As4MoNb [Cm, #8], uniaxial strain ε = +1.2% along [010] / DFT-PBEsol / V/N 17.6 Å^3/atom
SiS2-type BeCl2 / MACE-MPA-0+D3(BJ) (machine-learned potential) / V/N 22.6 Å^3/atom; vs observed: volume 22.58 Å³/atom (diffraction)